Calculated properties

TiTaSi₂ [P6̄m2] was studied in PBEsol, where its ΘD (elastic) equals 393.4 K. Within LDA, a LiNbO3-type lithium tantalate(112̄0) slab (10.4 Å thin film) is found to have a computed E_gap of 3.33 eV. As measured, bulk LiTaO3 (R3c) has a band gap of 4.5 eV (UV absorption edge). Within PBE, a RbKGeF₆(112̄0) slab [P3m1] (8.8 Å thin film) is found to have a specific surface energy of 0.30 J/m2. Within Stillinger-Weber (force field), Hg2TeSe [P-4m2] is found to have a ΘD (elastic) of 149.6 K. A (110) slab of InBi (indium bismuthide) (about 10 Å thick, with arsenic in place of the outermost bismuth) was studied in PBE, where its E_vac − E_VBM equals 4.57 eV. Within PBEsol, MgCo₆Si₂Ge₄ [P6̄m2] (remark: doubtful: the cell and its end members may not have kept one structure) is found to have a mixing energy relative to MgCo₆Ge₆ and MgCo₆Si₆ in the P6/mmm structure of -1.641 meV atom⁻¹. Within HSE06@PBE, a sheet of Hf2ZrS6 [R-3] (1 layer) is found to have a computed smallest valence-to-conduction band gap at the same k-point of 2.774 eV. BaSrZrTiO6 [Pmm2] was studied in MACE-MPA-0 (machine-learned potential), where its enthalpy of formation equals -3.31 eV/atom.